Q: What does MACE-MPA-0 (machine-learned potential) give for Pb2TeS (P4/mmm, #123)?
A: The Debye temperature from elastic constants is 175.0 K.

Q: What does PBE give for the (11-20) surface of ZnHgSeTe (R3m) (8.8 Å film)?
A: The surface energy γ is 0.1 J/m2.

Q: What does PET-MAD-S 1.6 (machine-learned potential) give for the (001) surface plane of γ-TaNO (19.3 Å film)?
A: The surface energy γ is 1.2 J/m2.

Q: What does PET-MAD-S 1.6 (machine-learned potential) give for the (010) surface plane of SnSi3CGe3 (Cm, #8) (5.8 Å film)?
A: The surface energy γ is 1.2 J/m2.

Task: estimate the HSE06@PBE result for the (010) surface plane of hafnium oxide (P2_12_12, #18) (5.1 Å film).
Answer: computed smallest direct gap 3.550 eV
In experiments on bulk HfO2 (monoclinic, P21/c), the smallest direct gap is 5.61 eV (powder, 300 K, diffuse reflectance).

Task: estimate the PBEsol result for the (010) surface plane of CdMnZnTe3 (Imm2, #44) (8.8 Å film).
Answer: surface energy γ 0.3 J/m2

Q: What does PBE give for a neutral vacant oxygen site (Va_O) (site 5 of 6) in MgZn2O3 (P3m1, #156) (36-atom cell)?
A: The average displacement of first-nearest-neighbor atoms away from the defect site is -0.125 Å and the maximum displacement of a host atom from its unrelaxed position is 0.183 Å.

Q: What does SCAN give for a neutral oxygen interstitial (O_i) in SnGe2SiO8 (C2/m, #12) (36-atom cell)?
A: The computed largest eigenvalue gap in the neighborhood of the Fermi level is 2.709 eV and the computed E_gap (HOMO-LUMO) is 2.709 eV.